| Compound | Symmetry | Case | Functional | Remark | Theoretical band gap [eV] | observed |
|---|---|---|---|---|---|---|
| V2GaS4 | I4_1/amd | -1% uniaxial strain parallel to [110] | HSE | doubtful: the run may have ended in a false, metastable or unconverged electronic or spin state | 0.00 | - |
| C12H12CrO6 | R3 | at 1 GPa | HSE06+D3(BJ) | - | 4.45 | - |
| AuAg | I4_1/amd | relaxed from I41/amd | HSE | - | 0.00 | - |
| Y3Sc2GaN6 | Pmm2 | constrained to the Y3Sc2InN6 lattice | HSE | - | 1.42 | - |
| Si5Ge4Sn | Imm2 | - | HSE | - | 0.67 | - |
| IrNiSi | P4/nmm | P = 6 GPa | GGA-PBEsol | - | 0.00 | - |
| Pt6In8Si | R-3 | - | r2SCAN+rVV10 | - | 0.00 | - |
| YZrTiNi9 | R3m | -2% equibiaxial strain in (0001) | HISS | - | 0.00 | - |
| Cd2Pb3S3Se2 | Imm2 | constrained to the Mg2Pb3S3Se2 lattice | HSE | - | 0.74 | - |
| fcc elemental iron | - | -0.5% uniaxial strain parallel to [110] | LDA | - | 0.00 | unstrained Fe (gamma, Fm-3m): band gap = 0 eV (metallic, no gap) |
| AlB2-type HfB2 | P6/mmm | +3% uniaxial strain along [1-100] | HSE | - | 0.00 | unstrained HfB2 (P6/mmm): band gap = 0 eV (a metal, no gap) |
| COTe | R3m | - | vdW-DF2 | - | 2.62 | - |
| Sn2GeCuSe4 | Pm | - | rVV10 | - | 0.00 | - |
| Ta3Tl2S6 | R32 | - | r²SCAN | - | 0.00 | - |
| Zr4CN | Cmmm | - | MN12-SX | - | 0.00 | - |
| L12 TiPd3 | Pm-3m | +2.4% biaxial strain in the (111) plane | HSE | - | 0.00 | - |
| CTe2 (carbon ditelluride) | Pbcn | - | HSE12s | - | 1.48 | - |
| SrCdS2O8 | R-3 | constrained to the SrMgS2O8 lattice | GGA-PBEsol | - | 4.75 | - |
| PbHgSe2 | Amm2 | at 2 GPa | vdW-DF3-opt2 | - | 0.00 | - |
| C14H4Se12 | P-1 | on the lattice of C14H4S12 | GW (G0W0 from r2SCAN) | - | 1.64 | - |
| Sr2IrNi | R3m | - | revTPSS | - | 0.00 | - |
| CaGe2O5 | P-1 | -2.25% (001) biaxial strain, out-of-plane dimension fixed | r²SCAN | - | 3.73 | - |
| Nb6CuAsP | P-6 | +1.2% equibiaxial strain in (0001) | HSE | - | 0.00 | - |
| niobium trisulphide-I | - | - | rev-vdW-DF2 | - | 0.19 | band gap = 1.0 eV (photoconduction edge) |